Calculated properties

crystal, symmetry, case, method, remark, atomic volume [Å³ per atom], experimental value
hexagonal InNbScC, P6₃mc, -, GGA-PBE, -, 17.0, -
CuO, Fm-3m, -, PBE+D3(BJ), -, 9.3, CuO (C2/c): volume = 10.11 Å³/atom (diffraction)
monoclinic AlGa₃In₂As₆, Cm, +1.5% biaxial strain in the (001) plane, GGA-PBEsol, -, 24.9, -
orthorhombic BiAuCl₄, Cmmm, at 3 GPa, r²SCAN+D3(BJ), -, 26.4, -
orthorhombic tridymite (silicon dioxide), C222₁, -0.75% biaxial strain in the (001) plane, MACE-MPA-0 (machine-learned potential), -, 15.6, unstrained SiO2 (C2221): volume = 15.08 Å³/atom (diffraction)
trigonal GaScSb₂, P3m1, -, SCAN, -, 32.4, -
δ-AuSn, P63/mmc, -, PET-OMat-S (machine-learned potential), -, 23.9, volume = 22.35 Å³/atom (diffraction)
LiMgAs, F-43m, +0.75% uniaxial strain along [001], PBE+D2, -, 19.2, -
hexagonal AgLa₃SiS₇, P6₃, -0.5% biaxial strain in the (0001) plane, SevenNet-l3i5 (machine-learned potential), -, 23.0, "unstrained AgLa3SiS7 (P63): volume = 22.67 Å³/atom (293 K, diffraction)"
MnPtS2, P-3m1, -, GGA-PBE, not the ground state, 15.9, -
Ga2InN2Sb, P3m1, -, rev-vdW-DF2, -, 18.3, -
tetragonal TiSnPb₂O₆, P4mm, at 6 GPa, PET-OMat-S (machine-learned potential), -, 13.0, -
beta-titanium, -, -, GGA-PBE, -, 17.2, "volume = 17.68 Å³/atom (298 K, diffraction)"
orthorhombic CoFeB₂, Pmn2₁, +1.5% biaxial strain in the (010) plane, GGA-PBEsol, -, 7.7, -
cubic Co₄NbTi, F-43m, -, GGA-PBEsol, -, 11.9, -
tetragonal TiSnBa₂O₆, P4/mmm, -, BLYP, -, 14.4, -
monoclinic CSi₂, C2/m, -1.6% biaxial strain in the (100) plane, GFN1-xTB (tight binding), -, 14.1, -
trigonal PtSnHfSe₆, P3m1, -1% uniaxial strain along [1-100], PBE+D3(BJ), -, 23.3, -
orthorhombic ZnCd₂MgS₄, Pmmm, at 3 GPa, GGA-PBE, -, 18.5, -
cubic indium(III) nitride, -, -, GGA-PBEsol, -, 15.5, InN (P63mc): volume = 15.39 Å³/atom (diffraction)
rhombohedral Ir₃La, R-3m, at 8 GPa, PET-OMat-S (machine-learned potential), -, 18.1, -
cubic Ni₂CuO₄, Fd-3m, +0.8% biaxial strain in the (001) plane, GGA-PBEsol, -, 9.5, -
trigonal Pb₄Sn₂C₃Ge₃, P3m1, -, r²SCAN, -, 23.7, -
orthorhombic AlB₇N₈, Imm2, -, GFN1-xTB (tight binding), doubtful: it relaxed to a cell whose proportions differ from the given one's by over 8%, 10.6, -